DFT results

Measurements on unstrained Cu (Fm-3m) find a band gap of 0 eV (a metal, no gap). Calculations on Cu (#225) (uniaxial strain ε = +2% along [111]) with PBE+D3 yield a calculated band gap of 0.00 eV.

Calculations on ScGaN2 (P3m1) (-1.5% biaxial strain in the (0001) plane) with PBEsol yield a calculated band gap of 2.38 eV.

Calculations on CaAl2Si2-type BaMg2As2 (P-3m1) with PBE+D3(BJ) yield a calculated band gap of 1.04 eV.

When GeO2 (rutile, P42/mnm) is measured, the band gap is 4.68 eV (10 K, optical absorption). With HSE06@PBE, we obtain for GeO2 (#141) a calculated band gap of 4.15 eV.